Simulation summary

According to PET-OMAD-S (machine-learned potential), Au2HgSnSSe3 in Cm has an isotropic shear modulus μ (Hill approximation) of 11.10 GPa, an E_VRH of 30.05 GPa, a Poisson's ratio from the Hill-averaged bulk and shear moduli of 0.354, a polycrystalline longitudinal sound velocity of 2.480 km/s, a vt (polycrystal) of 1.179 km/s and a Debye temperature ΘD from the average sound velocity of 134.1 K.

At the mBJ level, Hg2BiSbO6 in R-3 shows an electron band mass of 0.52 m_0.

At the DFT-r2SCAN level, Ni2AgCu2Al5 in C2/m ((010) in-plane biaxial strain of +1.2%) shows a DOS near EF (about ±0.2 eV) of 0.276 states/eV per atom and a ⟨σ∥⟩ (tension positive) of 2.840 GPa.

At the DFT-HSE06 level, Cs2Lu2Bi2S in I4/mmm shows a theoretical band gap of 0.00 eV.

At the AM05 level, Ca3GeO5 in P-43m shows a lowest zone-centre optic mode frequency (negative when imaginary) of 150.9 1/cm.

At the DFT-r2SCAN level, VCrPt6 in P4/mmm ((001) in-plane biaxial strain of +0.75%) shows a net magnetic moment μ of 0.53 μB per atom.

According to optPBE-vdW, Sr2ZnN2O8 in C2/m (remark: doubtful: it includes the strain energy of another functional's geometry) has a ΔEf of -1.35 eV per atom.

At the LAK level, Ca2Ti2O5 in P4/mmm shows a ΔEf of -3.17 eV per atom.

At the DFT-PBEsol level, BaZnGa2 in Cmcm shows a volume of 22.4 Å^3/atom.

According to DFT-PBEsol, magnesium orthotitanate in P-3m1 (remark: without LO-TO splitting) has a highest phonon wavenumber at q = 0 (without LO–TO splitting) of 758 1/cm. As measured, Mg2TiO4 (alloy, Fd-3m) has a highest zone-centre phonon of 728 cm⁻¹ (Raman spectroscopy).

According to HISS, KCrF6 in R-3 (spins 120° spiral) has a largest single-site spin moment (m_max) of 0.855 Bohr magnetons and a magnetic energy difference ΔE vs. the FM-start calculation of 0.320 meV per Cr atom.

According to MACE-MPA-0 (machine-learned potential), Ag3In2 in C2/m (remark: without LO-TO splitting) has a highest phonon wavenumber at q = 0 (without LO–TO splitting) of 162 1/cm.

At the mBEEF level, Ba2Sc2O5 in P4/mmm shows an electron band mass of 0.76 m_0.

According to TASK, GePbC in I41md has a DOS near EF (about ±0.2 eV) of 0.421 states/eV per atom.

According to rev-vdW-DF2, Cd2FeO3Cl in P4/nmm has a DOS near EF (about ±0.4 eV) of 0.473 states/eV per atom, a DOS spin polarization near EF of -67.33 % and a largest single-site spin moment (m_max) of 3.377 Bohr magnetons.

According to r²SCAN+rVV10, NbV4Co in F-43m has a net magnetic moment μ of 0.43 μB per atom.